{"compound": "Ba2YFe3O8", "space_group": "P4/mmm, tetragonal", "expt.": "ordered moment = 3.49 μB (for Fe, 295 K, neutron powder diffraction)", "method": "PBEsol", "remark": "not the ground state", "density of states within about 0.4 eV of the Fermi energy [states/eV per atom]": 0.399, "spin polarisation in the vicinity of the Fermi level [%]": -54.11, "maximum spin magnetic moment on a single atom [μ_B]": 3.110}
{"compound": "dizirconium carbide", "space_group": "P-3m1, trigonal", "system": "zirconium-site titanium (Ti_Zr), 12.5% Ti doping", "method": "r2SCAN", "density of states within about 0.4 eV of the Fermi energy [states/eV per atom]": 0.750}
{"compound": "IrSn", "space_group": "P-3m1, trigonal", "system": "tin-site cadmium (Cd_Sn), substitution level 1/18", "method": "r2SCAN", "density of states within about 0.4 eV of the Fermi energy [states/eV per atom]": 0.402}
{"compound": "NbMo2Pt4Al4", "space_group": "Cm", "system": "neutral Mo vacancy (next to 6 Al and 6 Pt), 33-atom cell", "method": "PBEsol", "remark": "doubtful: the average over energy may be far from the value at the Fermi level itself, and can even change the other way", "density of states within about 0.4 eV of the Fermi energy [states/eV per atom]": 0.567}
{"compound": "CaAu2Al", "space_group": "Pnma, orthorhombic", "method": "HSE06", "density of states within about 0.4 eV of the Fermi energy [states/eV per atom]": 0.278}
{"compound": "Zr3TiTe8", "space_group": "C2/m", "method": "vdW-DF3-opt2", "density of states within about 0.4 eV of the Fermi energy [states/eV per atom]": 0.390}
{"compound": "Fe13CoIr2", "space_group": "P4/mmm, tetragonal", "method": "HSE06", "density of states within about 0.4 eV of the Fermi energy [states/eV per atom]": 0.390, "spin polarisation in the vicinity of the Fermi level [%]": -47.85, "maximum spin magnetic moment on a single atom [μ_B]": 3.209, "mixing enthalpy with respect to P4/mmm Fe13Ir3 and P4/mmm Fe13Co3 [meV atom⁻¹]": 2.375}
{"compound": "Cr3Sn", "space_group": "Pm-3n, cubic", "method": "HSE06", "density of states within about 0.4 eV of the Fermi energy [states/eV per atom]": 0.623}